Simulation summary

compound; symmetry; case; experiment; functional; result
NbRh; Pmma; -; volume = 15.25 Å³/atom (diffraction); r²SCAN; volume 15.7 Å³ per atom
CH3SiNO; Pnma; -; -; rVV10; lowest optical phonon at the zone centre (negative if imaginary) 48.96 cm⁻¹
InGaAlP3; P3m1; -; -; r²SCAN; formation energy -0.51 eV per atom
Hg3Zn5S7Se; P3m1; -; -; GGA-PBEsol; electron effective mass 0.08 electron masses
GeH3BCl5NSi; P21/m; -; -; rVV10; hole mass (harmonic mean over directions) 2.370 m_e
EuFCl; P4/nmm; +2% [001] uniaxial strain; -; GGA-PBEsol; "largest spin moment on one atom 6.672 μB; energy relative to the unstrained cell 1.086 meV/atom; uniaxial stress, positive in tension 1.003 GPa"
LaBiIn2O6; P-6m2; -; -; LAK; computed band gap 1.85 eV
Cu3Ge; Pm-3m; sheared by +1.5% between the [001] and [110] axes; -; PBEsol+D3(BJ); "density of states within about 0.2 eV of the Fermi level 0.294 states/eV per atom; mean Fermi velocity 10.11 10⁵ m/s; energy relative to the unstrained cell 0.734 meV/atom; shear stress 1.310 GPa"